First-principles data

crystal	symmetry	case	lab value	theory	remark	result
Fe6AlGaB	P-6, No. 174	no spin	-	DFT-LDA	-	density of states within about 0.2 eV of the Fermi level 1.772 states/eV per atom
CdAs2	I4122, No. 98	-	hole mass 0.346 m_e (in the basal plane, cyclotron resonance)	r²SCAN	doubtful	hole mass (harmonic mean over directions) 0.209 m_e
La3CuZrS7	P63, No. 173	-	-	r2SCAN+SOC	-	calculated band gap 2.1 eV
MnFeHfSn2	I-4m2, No. 119	-	-	DFT-LDA	-	magnetic moment 0.9 μB/atom
BeCu2GeS4	Aem2	-	-	TM	doubtful	hole mass (harmonic mean over directions) 0.950 m_e
Sn5S3Se2	Immm	-	-	PET-MAD-S 1.6 (machine-learned potential)	-	lowest optical phonon at the zone centre (negative if imaginary) -112.0 cm⁻¹
HfTi3Si2C6	P3m1, No. 156	+1.6% uniaxial strain along [11-20]	-	r²SCAN	-	hole mass (harmonic mean over directions) 2.254 m_e
WRu3O8	C2/m, No. 12	at 5 GPa	-	DFT-LDA	-	density of states within about 0.4 eV of the Fermi level 0.531 states/eV per atom